{"formula": "YSc₃P₄", "sg": "Pm3̄m, No. 221", "xc": "vdW-DF3-opt1", "volume per atom [Å³ per atom]": 19.3}
{"formula": "InAl3Sb4", "sg": "Pmm2", "case": "-1.6% uniaxial strain along [100]", "xc": "PET-MAD-S 1.6 (machine-learned potential)", "volume per atom [Å³ per atom]": 30.5}
{"formula": "Hf₂TiSSe₅", "sg": "Cm, No. 8", "xc": "rVV10", "volume per atom [Å³ per atom]": 24.3}
{"formula": "Mg₂SSe", "sg": "P4̄m2, No. 115", "xc": "DFT (LDA)", "volume per atom [Å³ per atom]": 23.5}
{"formula": "LaZn₃", "sg": "P6₃/mmc, No. 194", "xc": "DFT-PBEsol", "volume per atom [Å³ per atom]": 20.3}
{"formula": "PbCdSnS₃", "sg": "P3m1, No. 156", "case": "-0.75% biaxial strain in the (0001) plane", "xc": "SevenNet-0 (machine-learned potential)", "volume per atom [Å³ per atom]": 24.2}
{"formula": "SnPtS2Te2", "sg": "P3m1", "case": "-1% biaxial strain in the (0001) plane", "xc": "rVV10", "remark": "doubtful: it relaxed to a cell whose proportions differ from the given one's by over 8%", "volume per atom [Å³ per atom]": 25.6}
{"formula": "CoPS", "sg": "Pmn21", "xc": "revTPSS", "volume per atom [Å³ per atom]": 13.3}
{"formula": "Fr₃HCl₂", "sg": "P3̄m1, No. 164", "xc": "DFT (r2SCAN)", "volume per atom [Å³ per atom]": 42.3}
{"formula": "Fe5Ru", "sg": "Cmmm", "xc": "PET-OMat-S (machine-learned potential)", "volume per atom [Å³ per atom]": 12.1}
{"formula": "Hg4SSeTe2", "sg": "Amm2", "xc": "r2SCAN0", "volume per atom [Å³ per atom]": 30.8}
{"formula": "SrCu₂Si", "sg": "P6₃/mmc, No. 194", "xc": "r2SCAN+SOC", "volume per atom [Å³ per atom]": 19.5}
{"formula": "In₃AlGa₂P₅Bi", "sg": "Cm, No. 8", "xc": "DFT-PBEsol", "volume per atom [Å³ per atom]": 24.4}
{"formula": "Rb2TaCl3F", "sg": "Immm", "xc": "hybrid DFT (HSE06)", "volume per atom [Å³ per atom]": 25.3}
{"formula": "Ge₃Si₇", "sg": "Imm2, No. 44", "xc": "Tersoff (force field)", "volume per atom [Å³ per atom]": 20.8}
{"formula": "Ba₄Sn₂SeS₇", "sg": "P1, No. 1", "xc": "DFT-PBEsol", "volume per atom [Å³ per atom]": 29.3}
{"formula": "B₅N₂P₂As", "sg": "I4̄m2, No. 119", "case": "at 5 GPa", "xc": "DFT-PBEsol", "volume per atom [Å³ per atom]": 9.3}
{"formula": "GaAsSiSe", "sg": "P3m1, No. 156", "xc": "DFT (LDA)", "volume per atom [Å³ per atom]": 22.7}
{"formula": "La4Ni3O8", "sg": "I4/mmm", "xc": "DFT-PBEsol", "remark": "doubtful", "volume per atom [Å³ per atom]": 13.2, "lab value": "volume 13.72 Å³/atom (diffraction)"}
{"formula": "BaTiRuAs2", "sg": "I-4m2", "xc": "mBEEF", "volume per atom [Å³ per atom]": 21.8}
{"formula": "VS2", "sg": "P63mc", "xc": "HSE06+D3(BJ)", "remark": "doubtful", "volume per atom [Å³ per atom]": 16.8}
{"formula": "In₂NAs", "sg": "P3m1, No. 156", "xc": "DFT (r2SCAN)", "volume per atom [Å³ per atom]": 21.5}
{"formula": "BeTlAlSe₄", "sg": "I4̄, No. 82", "xc": "DFT (r2SCAN)", "volume per atom [Å³ per atom]": 24.8}
{"formula": "PtBa", "sg": "P6₃/mmc, No. 194", "xc": "CHGNet 0.3.0 (machine-learned potential)", "volume per atom [Å³ per atom]": 31.6, "lab value": "volume 30.01 Å³/atom (293 K, diffraction)"}